Computed values

Formula & Space group & Case & Functional & Remark & Result & experiment \\
\hline
LaCuBi2 & P4/nmm, tetragonal & (101)-oriented surface & r2SCAN+rVV10 & - & surface energy 0.8 J/m2 & - \\
Ta2Si (ditantalum silicide) & I4/mcm, tetragonal & (211)-oriented surface & r²SCAN & - & surface energy 2.7 J/m2 & - \\
Si5O(AsO4)6 & P-31c, trigonal & neutral O-site vacancy, O-rich & r²SCAN & - & defect formation energy 1.9 eV & - \\
V2ReN3 & P-6m2 & - & r²SCAN & - & shear modulus 157 GPa; Young's modulus 413 GPa & - \\
La4Cu2Te3 & C2/m & (20-3) surface & PBEsol & - & surface energy 0.6 J/m2 & - \\
AlVO3 & R-3, rhombohedral & - & r2SCAN+U+rVV10 & the magnetic order is undecided & net moment 0.0 μB/atom & - \\
CoSc2O4 & Fd-3m, cubic & gap: HSE06, wavelength: 589, thickness: 500 & r2SCAN+U & - & calculated Kane energy of the transition across the least direct gap 0.00 eV & - \\
Sr5In & Cmcm, orthorhombic & - & r²SCAN & - & density 3.13 g/cm³; energy above competing phases 25 meV/atom; cohesive energy 2.10 eV/atom; states at Fermi level 0.64 per eV per atom & - \\
Er4Lu3Pd4 & I4/mmm, tetragonal & - & r²SCAN & - & shear modulus 34 GPa; Young's modulus 89 GPa & - \\
NpB6O12 & R-3 & - & HSE06 & - & calculated band gap 3.6 eV & - \\
NaLiCa2Mn2V4(PO4)6 & P1, triclinic & - & r2SCAN+U & - & density 3.64 g/cm³; energy above competing phases 19 meV/atom & - \\
La2MgZrO6 & P21/c, monoclinic & - & r²SCAN & - & density 6.13 g/cm³; energy above competing phases 4 meV/atom; cohesive energy 6.83 eV/atom & - \\
KMoN2 & C2/c, monoclinic & - & r2SCAN+rVV10 & - & net moment 0.0 μB/atom & - \\
Bi2MgO6 (magnesium bismuthate) & Pbcn, orthorhombic & - & r²SCAN & - & energy of formation -1.3 eV/atom & - \\
LuHf2Pt3SnGeBi & C2221, orthorhombic & - & r²SCAN & - & energy of formation -1.0 eV/atom & - \\
TiMoN2 & P63/mmc, hexagonal & - & r²SCAN & - & energy of formation -1.1 eV/atom & - \\
zinc-blende BP & F-43m & - & r²SCAN & - & density 2.97 g/cm³; energy above competing phases -294 meV/atom; cohesive energy 5.27 eV/atom & density = 2.97 g/cm³ (sphalerite, theoretical (X-ray) density), cohesive energy = 5.2 eV per atom (zincblende) \\
Cu2ZnGeTeS3 & Cm & - & HSE06 & - & calculated least direct gap 1.22 eV; calculated band gap with spin-orbit coupling 1.19 eV; density 4.87 g/cm³; energy above competing phases 45 meV/atom & - \\
SiN (silicon mononitride) & Pbca, orthorhombic & - & r²SCAN & - & net moment 0.0 μB/atom & - \\
ZnMnTe2 & R3m & - & HSE06+D3 & - & calculated band gap 2.4 eV & ZnMnTe2 (alloy, F-43m): optical gap = 2.0 eV (UV-vis-NIR absorption edge) \\
MgAlV4O8 & F-43m & neutral O vacancy & r²SCAN & - & change of the net moment by a vacancy 1.15 μB & - \\
RbKSn2 & I41/acd, tetragonal & - & r2SCAN+rVV10 & - & energy of formation -0.4 eV/atom & - \\
Cs2ZnTe2 & C2/m, monoclinic & - & HSE06 & - & calculated least direct gap 2.71 eV & - \\
PbLa6HfO12 & R-3, rhombohedral & - & r2SCAN+rVV10 & - & volume 18 Å³/atom & - \\